Computed values

DFT (r2SCAN) predicts that Ca6FeMn3O12 (R32, #155) has a largest single-site spin moment (m_max) of 4.400 μ_B.
hybrid DFT (HSE06) gives Ba4AlFeNb2O12 (Amm2) (+1.5% uniaxial strain along [010]) a largest single-site spin moment (m_max) of 4.197 μ_B.
hybrid DFT (HSE06) predicts that Cs2CrS2 (Ibam) has a largest single-site spin moment (m_max) of 3.623 μ_B.
hybrid DFT (HSE06) predicts that LaLiO6Ru2 (P4/mmm, #123) has a largest single-site spin moment (m_max) of 1.390 μ_B.
HSEsol predicts that mawbyite (As2Fe2H2O10Pb) (spin-polarized, FM) has a largest single-site spin moment (m_max) of 4.059 μ_B.
DFT (PBE) predicts that B2Co13La3 (P6/mmm, #191) has a largest single-site spin moment (m_max) of 1.540 μ_B.
WC gives CrFeO3 (R-3, #148) a largest single-site spin moment (m_max) of 3.702 μ_B.
TPSS predicts that MnO3Ti (R3c, #161) has a largest single-site spin moment (m_max) of 4.009 μ_B. Measurements on MnO3Ti (R3c) find an ordered moment of 3.9 μB (for Mn, at 2 K, by neutron diffraction).
DFT (PBE) predicts that SrCa2Cr6Ge6 (Immm) has a largest single-site spin moment (m_max) of 2.730 μ_B.
LDA (VWN)+U gives CoNiF4 (Cmmm) (+3.6% biaxial strain in the (001) plane, other dimensions held) a largest single-site spin moment (m_max) of 2.747 μ_B.
HSEsol predicts that CaCl2-type O2V has a largest single-site spin moment (m_max) of 1.027 μ_B.
DFT (r2SCAN) predicts that Nb2NiO9Pb3 (Cm, #8) has a largest single-site spin moment (m_max) of 1.690 μ_B.
DFT (r2SCAN) predicts that Cr2Ga2K2O7 (P-3m1, #164) has a largest single-site spin moment (m_max) of 2.780 μ_B.
PBEsol+D3(BJ) predicts that CuCd5O6 (P31m) has a largest single-site spin moment (m_max) of 0.553 μ_B.
DFT (r2SCAN) predicts that CaMn2O3 (P21/m, #11) has a largest single-site spin moment (m_max) of 4.330 μ_B.
rSCAN gives spinel CdCr2S4 (Fd-3m) (spins ferromagnetic) a largest single-site spin moment (m_max) of 2.914 μ_B. In experiments on CdCr2S4 (normal cubic spinel, Fd-3m), the ordered moment is 3 μB (single crystal, for Cr, 2 K, SQUID magnetometry).
DFT (PBE) predicts that CrKSe2 (R-3m, #166) ((0001) plane strained biaxially by +1.5%) has a largest single-site spin moment (m_max) of 3.062 μ_B, a ΔE vs. the undeformed cell of 3.028 meV per atom and an average in-plane stress (tensile positive) of 1.376 GPa.
DFT (PBEsol) predicts that F6Fe2LiNa (Amm2, #38) (+2% strain along the [001] axis, no transverse cell relaxation) has a largest single-site spin moment (m_max) of 3.423 μ_B, a ΔE vs. the undeformed cell of 1.408 meV per atom and a longitudinal stress in uniaxial tension (+) or compression (−) of 2.154 GPa.
DFT (r2SCAN) gives CrF6Li3 (P-4n2, #118) a largest single-site spin moment (m_max) of 2.880 μ_B.
DFT (r2SCAN) predicts that low-temperature 4H-MnO3Sr has a largest single-site spin moment (m_max) of 2.760 μ_B. Experimentally, it has an ordered moment of 2.27 μB (for Mn, at a low temperature, by neutron diffraction, on a powder).
DFT (PBE) gives pyrochlore Mn2O7Y2 (spin-polarized, FM) a largest single-site spin moment (m_max) of 2.963 μ_B.
DFT (PBEsol) predicts that Co4Cu5Ni (P4/mmm, #123) has a largest single-site spin moment (m_max) of 1.481 μ_B.
HSE03 gives Cr2FeO4 (Fd-3m, #227) a largest single-site spin moment (m_max) of 3.334 μ_B.
hybrid DFT (HSE06) gives CrN2Zr (P-6m2, #187) a largest single-site spin moment (m_max) of 2.923 μ_B.
revTPSS gives CaFeOS (Cmc21, #36) a largest single-site spin moment (m_max) of 3.131 μ_B.
PBE+U predicts that BaCs4F12Ni3 (R-3m, #166) has a largest single-site spin moment (m_max) of 1.830 μ_B.
hybrid DFT (HSE06) predicts that cubic double perovskite MnMoO6Sr2 has a largest single-site spin moment (m_max) of 4.014 μ_B. Measurements on MnMoO6Sr2 (P21/c) find an ordered moment of 4.17 μB (for Mn, 1.8 K, neutron powder diffraction).
DFT-LDA predicts that Mn4Se3Te (Pmm2) (-2.4% uniaxial strain along [100]) has a largest single-site spin moment (m_max) of 3.863 μ_B.
PBE+U gives Cs2Ni3SnF12 (R-3m) a largest single-site spin moment (m_max) of 1.840 μ_B.
DFT (PBE) gives B6Fe22W (F-43m, #216) a largest single-site spin moment (m_max) of 2.620 μ_B.
PBE+U gives GdGe2Mn (Immm, #71) a largest single-site spin moment (m_max) of 6.960 μ_B.
HSEsol predicts that ReS3SeSn (P3m1, #156) (at 0.5 gigapascals) has a largest single-site spin moment (m_max) of 2.020 μ_B.